Calculated properties

formula & space group & system & theory & remark & result & measured \\
\hline
KIr₂PtGa₄ & P4/mmm & - & r2SCAN & - & energy of formation -0.3 eV/atom & - \\
Mg₂CdTe₃ & Pnnm & Li replacing Mg & derived from HSE06, and from the study of a defect (r2SCAN+rVV10, against HSE06's band edges, with one trapped carrier's self-interaction removed) & - & distance of the dopant's acceptor level from the nearer band edge 0.63 eV & - \\
3R-TaS₂ & R3m & - & vdW-DF3-opt2 & - & volume 19 Å³/atom & TaS2 (Fmm2): volume = 35.06 Å³/atom (diffraction) \\
Ru₂ZrSi & Fm-3m & (100)-oriented surface & r2SCAN & - & surface energy 2.5 J/m2 & - \\
Na₂Gd₂HfSi₃O₁₂ & Ibca & - & r2SCAN & the magnetic order is undecided & net moment 0.0 μB/atom & - \\
Li₃TeF & Pm-3m & - & r2SCAN & - & density 3.76 g/cm³; energy above competing phases 76 meV/atom; cohesive energy 3.49 eV/atom & - \\
Y₂CoSi & P6₃/mmc & - & r2SCAN & the magnetic order is undecided & largest atomic moment 0.77 μB; magnetisation 0.02 T; size of the spin polarisation at Fermi level 1 %; lead of parallel spins over the best other order 2 meV per magnetic atom & - \\
Hf7Ge8 & P21 & - & PBEsol & - & energy of formation -0.6 eV/atom & - \\
SrMgVO5 & P212121 & - & r2SCAN+U & - & energy of formation -2.7 eV/atom & - \\
NaLa₂CoO₆ & P2₁/c & - & r2SCAN & - & shear modulus 47 GPa; Young's modulus 124 GPa & - \\
Cs₂Ba₄CuZn₄Ge₄Si₂₅ & I-4 & compare: mixture & RPBE & - & volume in RPBE 22.60 Å³ per atom; formation energy in RPBE -0.144 eV per atom & - \\
AcAg₃₅ & P-6m2 & - & r2SCAN & - & net moment 0.0 μB/atom & - \\